DFT results

compound; space group; case; functional; result; measured
rhombohedral ordered Cd0.5Zn0.5Te; R3m; -3% (0001) biaxial strain; optB88-vdW; calculated direct gap Eg,dir 0.528 eV; -
rhombohedral Zn2CdS2Se; R3m; -; CAM-B3LYP; calculated direct gap Eg,dir 4.639 eV; -
rhombohedral NiBaCl6; R-3m; -; hybrid DFT (HSE06); "calculated direct gap Eg,dir 1.044 eV; median energy of optical transitions 3.037 eV"; -
C4H5F3O3; P-1; -; HSE06+D3; calculated direct gap Eg,dir 6.975 eV; -
Ge2Sb2Te3S2; Cm; on the lattice of Sn2Sb2Te3S2; hybrid DFT (HSE06); calculated direct gap Eg,dir 0.236 eV; -
PbMg2Se2Te; Immm; +2.25% uniaxial strain along [001], other dimensions held; DFT (LDA); calculated direct gap Eg,dir 1.083 eV; -
Ca3SiO; Pnma; +1% biaxial strain in the (010) plane; HSEsol; calculated direct gap Eg,dir 0.536 eV; unstrained Ca3SiO (Pnma): band gap = 0.87 eV (powder, diffuse reflectance)
LaTaN2O; Fmmm; -; DFT-PBEsol; calculated direct gap Eg,dir 0.779 eV; LaTaN2O (alloy, Imma): band gap = 2.0 eV (optical measurement)
tetragonal CuSrSeF; P4/nmm; (001)-plane biaxial strain: +1.5%, cell clamped out of plane; DFT (r2SCAN); calculated direct gap Eg,dir 1.615 eV; CuSrSeF (P4/nmm): optical gap = 2.8 eV (at an unstated temperature, by optical transmission, on a film)
rhombohedral InTlB2O6; R-3; -1% (11-20) biaxial strain; HSE06@PBE; calculated direct gap Eg,dir 3.846 eV; -
monoclinic Ga2In2STe5; Cm; +3% (100) biaxial strain; hybrid DFT (HSE06); "calculated direct gap Eg,dir 0.824 eV; E_strain 9.533 meV atom⁻¹; ⟨σ∥⟩ (tension positive) 1.501 GPa"; -
orthorhombic Rb4F3Br; Pmmm; -; PBEsol0; calculated direct gap Eg,dir 6.348 eV; -
rhombohedral ScNa3Cl6; R3; at the lattice parameters of Na3LuCl6; r²SCAN0; calculated direct gap Eg,dir 6.930 eV; -
triclinic CsIBr6; P-1; initialized in the P1 phase; DD-r²SCANH; calculated direct gap Eg,dir 3.552 eV; -
tetragonal CdPb2S3; I4/mmm; +0.5% (110) biaxial strain; AM05; calculated direct gap Eg,dir 0.987 eV; -
trigonal Sn2YLaSb2O12; P31m; -; hybrid DFT (HSE06); calculated direct gap Eg,dir 3.722 eV; -
cotunnite HfO2; Pnma; -1% uniaxial strain along [010]; hybrid DFT (HSE06); "calculated direct gap Eg,dir 4.805 eV; median energy of optical transitions 10.57 eV"; unstrained HfO2 (monoclinic, P21/c): smallest direct gap = 5.61 eV (powder, 300 K, diffuse reflectance)
Sr4Sn3O10; I4/mmm; +1.6% biaxial strain in the (100) plane; hybrid DFT (HSE06); calculated direct gap Eg,dir 3.726 eV; -
rhombohedral BiCuRb5Sb; R3m; -; hybrid DFT (HSE06); calculated direct gap Eg,dir 1.106 eV; -
orthorhombic Sc2Se3; Fddd; -1.5% [001] uniaxial strain; HSE12s; calculated direct gap Eg,dir 1.465 eV; unstrained Sc2Se3 (Fddd): band gap = 2.13 eV
cubic NbTa3K4O12; Im-3m; (111)-plane biaxial strain: +2%, cell clamped out of plane; DFT (r2SCAN); calculated direct gap Eg,dir 2.272 eV; -
monoclinic Cd2Au3AsO6; C2/m; -; hybrid DFT (HSE06); calculated direct gap Eg,dir 0.924 eV; -
monoclinic K2SiS3; C2/m; -; HSE12s; calculated direct gap Eg,dir 3.909 eV; -
BaAg2SiO3Se; Cmm2; +1% biaxial strain in the (100) plane; revPBE0; calculated direct gap Eg,dir 2.361 eV; -
trigonal Mg2PbSeTe2; P3m1; -; DFT (r2SCAN); calculated direct gap Eg,dir 1.872 eV; -
Ga5Sb2AsS3; Pmm2; -; r²SCAN+SOC; calculated direct gap Eg,dir 0.559 eV; -
HgBe4S2Te3; R3m; -; hybrid DFT (HSE06); calculated direct gap Eg,dir 0.560 eV; -
triclinic C18H12F4; P-1; -; HSE06+D3; calculated direct gap Eg,dir 2.328 eV; -
tetragonal AlBa2O3Br; P4/nmm; -; MS1; calculated direct gap Eg,dir 4.041 eV; -
orthorhombic SnNa2Cl4; Cmmm; -; DD-RSH-CAM; calculated direct gap Eg,dir 5.257 eV; -
monoclinic Cd5ZnSe3Te3; Pm; -; WC; calculated direct gap Eg,dir 0.174 eV; -
C6Br6; P21/c; +1.5% biaxial strain in the (100) plane, other dimensions held; HSE06+D3; "calculated direct gap Eg,dir 3.691 eV; harmonic average of the effective mass of holes over crystal directions 2.384 m_0; E_strain 0.168 meV atom⁻¹; ⟨σ∥⟩ (tension positive) 0.158 GPa"; -